Mn2EuP2 [P-3m1, No. 164]; PET-OMat-S (machine-learned potential); average volume per atom 17 A^3/atom
CaRh2TlSi [I4mm], at 5 GPa; DFT-PBEsol; average volume per atom 18 A^3/atom
AlGaRu2 [P4/mmm, No. 123]; DFT-r2SCAN; average volume per atom 13 A^3/atom
Ge6SiC [R3m, No. 160]; MACE-MPA-0 (machine-learned potential); average volume per atom 20 A^3/atom
Hg2Be2STe3 [Pmm2, No. 25], ε_biax = -3% in the (001) plane; DFT-r2SCAN; average volume per atom 25 A^3/atom
Nb4Ta3 [I4/mmm, No. 139]; MS-B86bl; average volume per atom 18 A^3/atom
BiGaS4 [Cmmm, No. 65]; DFT-HSE06; average volume per atom 23 A^3/atom
TiSn2S3Se3 [R3, No. 146]; DFT (LDA); average volume per atom 22 A^3/atom
BiSeCl (bismuth selenochloride) [R3m, No. 160]; rev-vdW-DF2; average volume per atom 30 A^3/atom
LiZnAs [R-3m]; rVV10; average volume per atom 21 A^3/atom
Sn2YLi [I4/mmm, No. 139]; r2SCAN+D3(BJ)+SOC; average volume per atom 23 A^3/atom
δ-Al3Pd2; PET-OMAD-S (machine-learned potential); average volume per atom 16 A^3/atom
Pd7Ti [Fm-3m, No. 225]; r2SCAN+rVV10; average volume per atom 15 A^3/atom
Zn2HgMgTe4 [Cm, No. 8]; AM05; average volume per atom 31 A^3/atom
α-arsenic telluride [C2/m, No. 12], ε_[001] = -3%, uniaxial; rVV10; average volume per atom 30 A^3/atom [measured: unstrained As2Te3 (C2/m): volume = 28.45 Å³/atom (diffraction)]
BiTl2YSeS3 [Pm, No. 6]; DFT-r2SCAN; average volume per atom 28 A^3/atom